First-principles data

PbSb2O6-type strontium metaantimonate
functional: PBEsol
harmonic average of the effective mass of holes over crystal directions: 3.602 m_e

Ag₃Cu₃Sn₂ in Amm2, +0.8% biaxial strain in the (001) plane
functional: PBEsol
remark: doubtful
E(ε) − E(0): 0.835 meV atom⁻¹

Ge3Si3N8 in C2
functional: PET-OMat-S (machine-learned potential)
mean atomic volume: 11 Å^3/atom

Ge2SSe, sheet
functional: r2SCAN
VBM depth below vacuum: 4.3 eV

scandium orthoaluminate (ScAlO₃) in R3̄c
functional: PBEsol
remark: without LO-TO splitting
ω_max(Γ): 753 cm-1

VSnS₂Se₂ in P3m1, +2.25% biaxial strain in the (0001) plane
functional: LDA
net magnetic moment μ: 0.2 μ_B/atom

ordered TiGe₀.₂₅Si₁.₇₅ in C2, +3% uniaxial strain along [001]
functional: PBEsol
remark: doubtful: the average over energy may be far from the value at the Fermi level itself, and can even change the other way
electronic density of states near the Fermi level (within about 0.4 eV): 0.357 states/eV per atom

silicon(IV) oxide (SiO₂) in C222₁
functional: PET-OMat-S (machine-learned potential)
mean atomic volume: 16 Å^3/atom
observed: volume = 15.08 Å³/atom (diffraction)